{"formula": "Mg2Ge2AsP3", "sg": "C2", "xc": "DD-RSH-CAM", "calculated band-gap energy [eV]": 2.10}
{"formula": "V4MoC4", "sg": "I4/m", "xc": "HSEsol+SOC", "calculated band-gap energy [eV]": 0.00}
{"formula": "Cd5 S1 Se1 Te3", "sg": "P1", "xc": "WC", "calculated band-gap energy [eV]": 0.46}
{"formula": "Bi1 Cu1 Hf1 S4", "sg": "Imma", "xc": "DFT-HSE06", "calculated band-gap energy [eV]": 1.25}
{"formula": "Ag1 Ti1 Zr4", "sg": "P4/mmm", "xc": "DFT-r2SCAN", "calculated band-gap energy [eV]": 0.00}
{"formula": "Al2 As1 P1", "sg": "P-4m2", "case": "under uniaxial strain of +1.2% in the [001] direction", "xc": "DFT-HSE06", "calculated band-gap energy [eV]": 1.88}
{"formula": "hcp Ar", "case": "under 2 GPa", "experiment": "Ar (Fm-3m) at ambient pressure: band gap 14.16 eV (limit of the j=3/2 exciton series)", "xc": "DFT (LDA)", "calculated band-gap energy [eV]": 8.35}
{"formula": "Al3 In1 N6 Sc2", "sg": "Pm", "xc": "r²SCAN+SOC", "calculated band-gap energy [eV]": 1.86}
{"formula": "SiGe", "sg": "Cm", "case": "at 3 GPa", "experiment": "Si0.5Ge0.5 (alloy, amorphous): optical gap 1.45 eV (film, hydrogenated a-Si,Ge:H, about 50 at.% Ge, glow discharge, Tauc plot)", "xc": "DFT (LDA)", "calculated band-gap energy [eV]": 0.40}
{"formula": "Ge1 Te1", "sg": "Cmc2_1", "case": "at the lattice parameters of SiTe", "experiment": "unstrained Ge1 Te1 (distorted rock salt, R3m): band gap 0.6 eV", "xc": "HISS", "calculated band-gap energy [eV]": 0.00}
{"formula": "ZnSnP2", "sg": "R3m", "experiment": "ZnSnP2 (chalcopyrite, I-42d): band gap 1.45 eV", "xc": "DFT-HSE06", "calculated band-gap energy [eV]": 0.51}
{"formula": "Ag3 Cu1 Ti2", "sg": "P-6m2", "case": "under biaxial strain of +1.5% in the (11-20) plane", "xc": "DFT-r2SCAN", "calculated band-gap energy [eV]": 0.00}